Compound	Space group	Case	Theory	Remark	top zone-centre optical mode [cm⁻¹]	measured
Mg4SeTe3	P-4m2	+1.5% biaxial strain in the (100) plane	MACE-MPA-0 (machine-learned potential)	without LO-TO splitting	272	-
tetragonal BaTiO3	P4mm	-1.5% biaxial strain in the (100) plane	DFT-PBEsol	without LO-TO splitting	504	unstrained BaTiO3 (P4mm): highest zone-centre phonon = 515 cm⁻¹ (single crystal, Raman)
molybdenum tungsten sulfide MoWS4	P-6m2	(0001) in-plane biaxial strain of +2%, no out-of-plane cell relaxation	GFN1-xTB (tight binding)	doubtful: it relaxed to a cell whose proportions differ from the given one's by over 8%; without LO-TO splitting	430	-
intermetallic TiW	Cmmm	-	DFT-PBEsol	without LO-TO splitting	240	-
delafossite CuLaO2	R-3m	-	PET-OMAD-S (machine-learned potential)	without LO-TO splitting	626	highest zone-centre phonon = 652 cm⁻¹ (3-layer polytype, powder, Raman)
Cd3ZnSe4	Pm	at 4 GPa	CHGNet 0.3.0 (machine-learned potential)	without LO-TO splitting	201	-
intermetallic AgCuAl2	R3m	-	EAM (force field)	without LO-TO splitting	287	-
Ti2Mo2CN3	Pmm2	-	PET-MAD-S 1.6 (machine-learned potential)	without LO-TO splitting	678	-
rutile ZnF2	P4_2/mnm	biaxially strained by +0.8% in the (001) plane	PET-OMAD-S (machine-learned potential)	without LO-TO splitting	494	unstrained ZnF2 (rutile, P42/mnm): highest zone-centre phonon = 522 cm⁻¹ (single crystal, B2g, Raman)
LaTaO2Te2	R-3m	-	SevenNet-l3i5 (machine-learned potential)	without LO-TO splitting	634	-
Cs2FCl	R-3m	-	vdW-DF-cx	without LO-TO splitting	192	-
MnFe2Pt2Ni7	Pmmm	-	MACE-MPA-0 (machine-learned potential)	without LO-TO splitting	263	-
Hg2SSe	Cm	-	Stillinger-Weber (force field)	without LO-TO splitting	339	-
Sr3PCl3	Pm-3m	on the lattice of Ca3PCl3	DFT-PBEsol	without LO-TO splitting	290	-
magnesium zinc oxide MgZnO2	P3m1	-1% uniaxial deformation along [0001]	rigid-ion Morse (force field)	without LO-TO splitting	637	-
ZnCa2O2Cl2	I4/mmm	at 5 GPa	PBEsol+D3	without LO-TO splitting	653	-
GeTiO3	R-3	-	MACE-MPA-0 (machine-learned potential)	without LO-TO splitting	654	-
HfSiO4	F-43m	-3.6% uniaxial deformation along [111]	DFT-PBEsol	without LO-TO splitting	1087	unstrained HfSiO4 (I41/amd): highest zone-centre phonon = 1018 cm⁻¹ (Raman spectroscopy)
gallium scandium nitride Ga5ScN6	R3	lattice fixed to that of Ga5AlN6	DFT-PBEsol	without LO-TO splitting	722	-
Zr3NbTi4Si8	Pmm2	-	MACE-MPA-0 (machine-learned potential)	without LO-TO splitting	363	-
calcium selenide CaSe2	I4/mmm	uniaxial [001] strain of +3%, laterally clamped	PET-MAD-S 1.6+D3(BJ) (machine-learned potential)	without LO-TO splitting	246	-
strontium calcium oxide SrCaO2	R-3m	at 6 GPa	DFT-r2SCAN	without LO-TO splitting	485	-
R8 Si	-	(0001) in-plane biaxial strain of +2%, no out-of-plane cell relaxation	spline MEAM (force field)	doubtful: the cells may differ in a second way, such as a distortion that only some of them made, so their differences needn't come from the stated change; without LO-TO splitting	584	unstrained Si (Fd-3m): highest zone-centre phonon = 521 cm⁻¹ (at room temperature, by Raman spectroscopy)
sodium scandium niobium oxide NaScNb2O6	P4/mmm	-	MACE-MPA-0 (machine-learned potential)	without LO-TO splitting	706	-
zinc-blende CdS	F-43m	-	PET-OMat-S+D3(BJ) (machine-learned potential)	without LO-TO splitting	232	CdS (F-43m): highest zone-centre phonon = 246 cm⁻¹ (film, 4.1 nm, 100 K, in situ resonant Raman)
intermetallic Cr2Tl	I4/mmm	+1.5% uniaxial deformation along [001]	DFT-r2SCAN	without LO-TO splitting	342	-
MoHfCO	P3m1	-	PET-OMAD-S (machine-learned potential)	without LO-TO splitting	708	-
marcasite-type RuP2	-	biaxially strained by +1.5% in the (100) plane	DFT-PBEsol	without LO-TO splitting	496	-
GeSe	-	two-dimensional structure, in-plane ε_xx = ε_yy = +1.5%	DFT-PBEsol	without LO-TO splitting	242	-
CaFCl	P6_3/mmc	biaxially strained by +1% in the (11-20) plane	DFT-PBE	without LO-TO splitting	321	-
CdZnSSe	Pmm2	-	DFT-PBEsol	without LO-TO splitting	269	-
SnSiS4	P-4m2	-	PBE+D3(BJ)	without LO-TO splitting	578	-